First-principles data

| Formula | Symmetry | Case | Method | Volume per atom [Å^3/atom] | measured |
|---|---|---|---|---|---|
| NaLiO | #65 | - | r2SCAN+rVV10 | 12 | - |
| AsFCl2 | Cm | under 3 GPa | DFT-LDA | 19 | - |
| strontium disulfide | #140 | - | PET-OMAD-S (machine-learned potential) | 23 | - |
| KAgRbIrH$_6$ | #216 | - | HSE | 14 | - |
| YNi2GeP | I4mm | - | HSE | 15 | - |
| RbCsAg$_3$AuP$_2$ | #8 | - | PET-OMat-S (machine-learned potential) | 34 | - |
| Ag$_4$SnSb | #123 | - | r2SCAN+SOC | 20 | - |
| alpha′-Ag$_3$In | - | -1% uniaxial strain along [111] | PET-OMAD-S (machine-learned potential) | 18 | unstrained Ag3In (Pm-3m): volume = 17.79 Å³/atom (diffraction) |